Simulation summary

Within r2SCAN, RbBr3 (No. 12) is found to have a theoretical direct band gap of 2.43 eV. Within HSE06, RuSi4P4 (No. 1) is found to have a theoretical direct band gap of 2.43 eV. Within HSE06, CsIn(OH)4 (No. 5) is found to have a theoretical direct band gap of 5.35 eV. Within HSE06, LiZnSi2P (No. 160) is found to have a theoretical direct band gap of 1.74 eV. TaO2 (No. 14) was studied in HSE06, where its theoretical direct band gap equals 1.37 eV. Measurements on TaO2 (P42/mnm) find a band gap of 0.3 eV (film, spectroscopic ellipsometry). TlBaScBr6 (P21) was studied in HSE06, where its theoretical direct band gap equals 4.27 eV. Within r2SCAN+D4, Li4SeBr2 (No. 160) is found to have a theoretical direct band gap of 3.78 eV. CaPb2Br6 (No. 71) was studied in HSE06, where its theoretical direct band gap equals 3.99 eV. K2TaSbO6 (Fm-3m) was studied in HSE06, where its theoretical direct band gap equals 4.48 eV and its theoretical energy gap including spin-orbit interaction equals 4.43 eV. Ba(N3)2 (No. 11) was studied in HSE06, where its theoretical direct band gap equals 5.12 eV, its volumetric mass density equals 3.18 g/cm3 and its ΔE vs. competing phases equals 103 meV atom⁻¹. When it is measured, the density is 3.22 g/cm³. Within HSE06, KLiWO4 (No. 173) is found to have a theoretical direct band gap of 6.24 eV. Within HSE06, Be(SeCN)2 (No. 43) is found to have a theoretical direct band gap of 4.50 eV.